Calculated properties

CuInW2O8 (space group P2), +1% uniaxial strain along [001] by PET-OMAD-S+D3(BJ) (machine-learned potential) → volume 11.4 Å3/atom; vs experiment: unstrained CuInW2O8 (C2/c): volume 11.68 Å³/atom (diffraction)
Nb<sub>2</sub>TaCN<sub>2</sub> (space group I4mm) by r2SCAN meta-GGA → density 10.26 g/cm³, average nearest-neighbor distance ⟨d<sub>NN</sub>⟩ 2.152 angstrom, cell parameter a 3.135 angstrom, c 13.39 angstrom, ⟨d⟩ from the Ta site to its 6 NNs 2.204 angstrom
Pb<sub>5</sub>C<sub>3</sub>Ge<sub>2</sub> (space group Imm2) by r2SCAN meta-GGA → volume 23.7 Å3/atom
Nb2MnFe (space group P4/mmm) by LAK (remark: doubtful: it includes the strain energy of another functional's geometry) → heat of formation 0.27 eV per atom
Au3CuIn4 (space group P2/m) by DFT-LDA → DOS within ~0.2 eV of E<sub>F</sub> 0.426 states/eV per atom
hafnium tin oxide (HfSnO<sub>4</sub>) (space group Cmmm), +2.4% uniaxial strain along [001], other dimensions held by HSE06@PBE → theoretical energy band gap 3.91 eV
Zr2PbO3 (space group P-6m2), at 9 GPa by PW91 → volume 13.9 Å3/atom
Ta2HfSnS4 (space group P-6m2) by DFT (PBEsol) → heat of formation -0.90 eV per atom
Mn<sub>3</sub>Co<sub>3</sub>Sn<sub>2</sub> intermetallic (space group Amm2), -3% biaxial strain in the (001) plane, other dimensions held by DFT (PBEsol) → DOS within ~0.2 eV of E<sub>F</sub> 1.226 states/eV per atom, electron spin polarization in an energy window around E<sub>F</sub> -28.06 %, maximum local spin moment 2.084 μ_B
hafnium tungsten nitride (HfWN) (space group P31m) by DFT-LDA → heat of formation -1.09 eV per atom
orthorhombic Sr<sub>2</sub>Si (space group Pnma), -0.75% biaxial strain in the (010) plane by DFT (PBE) → maximum distance from Si to its first-shell neighbors 3.835 angstrom, strain perpendicular to the (010) plane 0.545 %
In<sub>3</sub>GaSe<sub>3</sub>S (space group P3m1), at 4 GPa by PET-OMat-S+D3(BJ) (machine-learned potential) → frequency of the lowest Γ-point optical mode (negative values denote imaginary frequencies) 29.03 cm⁻¹
barium tin titanium oxide (Ba<sub>2</sub>SnTiO<sub>6</sub>) (space group Amm2), +1% uniaxial strain along [001] by rigid-ion Morse (force field) (remark: doubtful) → volume 13.5 Å3/atom
PbCaFe2O6 (space group P4/mmm) by SevenNet-l3i5 (machine-learned potential) (remark: without LO-TO splitting) → highest phonon wavenumber at q = 0 (without LO–TO splitting) 503 cm⁻¹
barium yttrium niobium oxide (Ba<sub>2</sub>YNbO<sub>6</sub>) (space group Fm-3m) by r2SCAN0 → theoretical smallest direct gap 5.629 eV; vs experiment: band gap 3.8 eV (powder, diffuse reflectance)
PrV<sub>4</sub>Ir<sub>4</sub>Al<sub>4</sub> intermetallic (space group I4/mmm) by DFT (PBE) → cell parameter a 8.690 angstrom, c 5.526 angstrom
tin rhenium selenide (SnReSe<sub>4</sub>) (space group P3m1), at 1.5 GPa by rev-vdW-DF2 → volume 22.6 Å3/atom
gallium aluminum nitride (Ga<sub>2</sub>AlN<sub>3</sub>) (space group Imm2) by revTPSS → theoretical smallest direct gap 2.163 eV; vs experiment: Ga2AlN3 (alloy, P63mc): band gap 4.09 eV (film, photoluminescence peak)
GeSb2SeTe3 (space group R3m) by DFT (PBEsol) → heat of formation -0.02 eV per atom
scandium indium gallium oxide (Sc<sub>2</sub>InGaO<sub>6</sub>) (space group R3), -1.5% uniaxial strain along [1-100] by r2SCAN meta-GGA (remark: doubtful) → hole effective mass m<sub>h</sub>* harmonically averaged over directions 1.778 m_e
Cu<sub>3</sub>CSe (space group Pmmm), +1.5% uniaxial strain along [100] by DFT (PBE) → volume 14.0 Å3/atom
strontium ruthenium tin oxide Sr2RuSnO6 (space group I4/m), +1.2% strain applied along the [100] axis by MACE-MPA-0 (machine-learned potential) (remark: not the ground state) → volume 13.3 Å3/atom
FePtPd2 (space group Fm-3m), at 4 GPa by DFT (PBEsol) → DOS within ~0.2 eV of E<sub>F</sub> 0.834 states/eV per atom, average v<sub>F</sub> 3.002 10⁵ m/s, electron spin polarization in an energy window around E<sub>F</sub> -19.11 %, maximum local spin moment 3.186 μ_B
lead cadmium sulfide (PbCdS<sub>2</sub>) (space group P4/mmm) by r2SCAN meta-GGA → heat of formation -0.63 eV per atom